DFT results

Q: What does PBEsol give for LaLuAl₂O₆ (Imm2, orthorhombic) (remark: without LO-TO splitting)?
A: The highest Γ-point phonon frequency is 746 cm^-1.

Task: estimate the SevenNet-l3i5 (machine-learned potential) result for BaSrCdP₂ (Cmc2₁, orthorhombic) (remark: without LO-TO splitting).
Answer: highest Γ-point phonon frequency 238 cm^-1

Q: What does MACE-MPA-0 (machine-learned potential) give for SrSnHf2O6 (R3) (remark: without LO-TO splitting)?
A: The highest Γ-point phonon frequency is 618 cm^-1.

Task: estimate the PET-OMat-S (machine-learned potential) result for Nb₂CSb MAX phase (P6₃/mmc, hexagonal) (remark: without LO-TO splitting).
Answer: highest Γ-point phonon frequency 587 cm^-1

Q: What does rVV10 give for CO₂ (P4₂/mnm, tetragonal) (at 0.5 GPa) (remark: without LO-TO splitting)?
A: The highest Γ-point phonon frequency is 2276 cm^-1.
Experimentally, CO2 (alpha-CO2 (cubic), Pa-3) has a highest zone-centre phonon of 2344 cm⁻¹ (film, 65 K, infrared transmission spectroscopy).

Task: estimate the MACE-MPA-0 (machine-learned potential) result for InSbSe₂ (C2/c, monoclinic) (remark: without LO-TO splitting).
Answer: highest Γ-point phonon frequency 175 cm^-1

Q: What does PET-OMat-S (machine-learned potential) give for Sc2Ni11AuIn2 (I4/mmm) (remark: without LO-TO splitting)?
A: The highest Γ-point phonon frequency is 294 cm^-1.

Task: estimate the r²SCAN result for HfTaCoSi₂ (I-4m2, tetragonal) (remark: doubtful; without LO-TO splitting).
Answer: highest Γ-point phonon frequency 549 cm^-1

Task: estimate the rVV10 result for C₃F₅AuClN (P2₁/m, monoclinic) (remark: without LO-TO splitting).
Answer: highest Γ-point phonon frequency 2141 cm^-1

Q: What does LDA give for a two-dimensional crystal of SnS₂ (+2.4% biaxial strain in its plane) (remark: without LO-TO splitting)?
A: The highest Γ-point phonon frequency is 344 cm^-1.

Task: estimate the BEEF-vdW result for TiMnRhGe (F-43m, cubic) (remark: without LO-TO splitting).
Answer: highest Γ-point phonon frequency 253 cm^-1

Task: estimate the PBEsol result for Zr₃Ti₃Sn₂Si (P-62m, hexagonal) (remark: without LO-TO splitting).
Answer: highest Γ-point phonon frequency 432 cm^-1

Q: What does PET-OMat-S (machine-learned potential) give for Zr₂CoGe (P2₁/m, monoclinic) (remark: without LO-TO splitting)?
A: The highest Γ-point phonon frequency is 233 cm^-1.

Task: estimate the rVV10 result for CSe₂ (Pnma, orthorhombic) (remark: without LO-TO splitting).
Answer: highest Γ-point phonon frequency 1243 cm^-1

Q: What does PBEsol give for MgZrZn (P4/nmm, tetragonal) (remark: without LO-TO splitting)?
A: The highest Γ-point phonon frequency is 237 cm^-1.

Q: What does PET-OMAD-S (machine-learned potential) give for RbMgAs (P4/nmm, tetragonal) (remark: without LO-TO splitting)?
A: The highest Γ-point phonon frequency is 284 cm^-1.